Computed values

Within GGA-PBE, rutile NbO2 (space group P4_2/mnm) is found to have an electronic density of states at the Fermi level N(E_F) of 0.526 states/eV per atom, a Hill shear modulus of 99.12 GPa, a Hill Young's modulus E_H of 260.7 GPa, a C11 of 322.6 GPa, a C12 of 231.8 GPa and a C13 of 165.9 GPa. In the lab, NbO2 (tetragonal, I41/a) shows a shear modulus of 97.7 GPa (298 K, Hill average from single-crystal constants, ultrasonic pulse).

Within optB88-vdW, A15 Mo3Pt is found to have an electronic density of states at the Fermi level N(E_F) of 0.794 states/eV per atom.

C15 TiCo2 (space group Fd-3m) (+1.5% [001] uniaxial strain) was studied in GGA-PBEsol, where its electronic density of states at the Fermi level N(E_F) equals 1.469 states/eV per atom, its elastic strain energy equals 1.830 meV per atom and its stress along the uniaxial loading direction (positive for tension) equals 3.784 GPa.

AlNbMo2 (space group Fm-3m) was studied in r²SCAN, where its electronic density of states at the Fermi level N(E_F) equals 0.816 states/eV per atom and its mean carrier speed at the Fermi energy equals 4.448 10⁵ m/s.

face-centered cubic Cu was studied in r²SCAN, where its electronic density of states at the Fermi level N(E_F) equals 0.288 states/eV per atom, its mean carrier speed at the Fermi energy equals 11.42 10⁵ m/s, its Hill shear modulus equals 57.46 GPa, its Hill Young's modulus E_H equals 154.2 GPa, its C11 equals 200.8 GPa and its C12 equals 143.6 GPa. In experiments on it, the shear modulus is 46 GPa (fcc), the Young's modulus is 120 GPa (fcc), the C11 is 170 GPa (fcc) and the C12 is 121.4 GPa (single crystal, 300 K).

Within WC, γ′-Fe4C (space group Pm-3m) is found to have an electronic density of states at the Fermi level N(E_F) of 1.155 states/eV per atom, a spin polarization near E_F of -80.97 % and a maximum local spin moment of 2.795 μ_B.

orthorhombic Ta1 Ti1 (space group Cmmm) (under biaxial strain of +0.5% in the (010) plane) was studied in GGA-PBEsol, where its electronic density of states at the Fermi level N(E_F) equals 1.779 states/eV per atom, its mean carrier speed at the Fermi energy equals 3.553 10⁵ m/s, its elastic strain energy equals 0.435 meV per atom and its mean in-plane stress (negative in compression) equals 0.945 GPa.

Within WC, TiSi2 (space group Fm-3m) is found to have an electronic density of states at the Fermi level N(E_F) of 1.266 states/eV per atom and a mean carrier speed at the Fermi energy of 3.139 10⁵ m/s.

Within LDA, orthorhombic Cu5 Ni1 Sn2 (space group Amm2) (pressure: 7.5 GPa) is found to have an electronic density of states at the Fermi level N(E_F) of 0.370 states/eV per atom.

hexagonal Co2 Cu2 Ga1 In1 (space group P-6m2) was studied in AM05, where its electronic density of states at the Fermi level N(E_F) equals 0.690 states/eV per atom, its spin polarization near E_F equals -32.87 % and its maximum local spin moment equals 1.084 μ_B.

hexagonal Au1 Lu1 Sn1 (space group P6_3mc) was studied in GGA-PBEsol, where its electronic density of states at the Fermi level N(E_F) equals 0.147 states/eV per atom.

Within GGA-PBE, monoclinic Cu5 Pt1 (space group C2/m) is found to have an electronic density of states at the Fermi level N(E_F) of 0.360 states/eV per atom.

Within rev-vdW-DF2, monoclinic Cd2 Ge2 S1 Se1 Te2 (space group Pm) is found to have an electronic density of states at the Fermi level N(E_F) of 0.147 states/eV per atom.

Within r2SCAN+rVV10, LiWO2 (space group R-3m) is found to have an electronic density of states at the Fermi level N(E_F) of 0.202 states/eV per atom and a mean carrier speed at the Fermi energy of 8.477 10⁵ m/s.

Within rSCAN, trigonal Cu1 La1 O2 (space group P3m1) is found to have an electronic density of states at the Fermi level N(E_F) of 0.082 states/eV per atom.

cubic Bi (space group Fm-3m) was studied in PBE+rVV10L, where its electronic density of states at the Fermi level N(E_F) equals 0.710 states/eV per atom and its mean carrier speed at the Fermi energy equals 12.54 10⁵ m/s.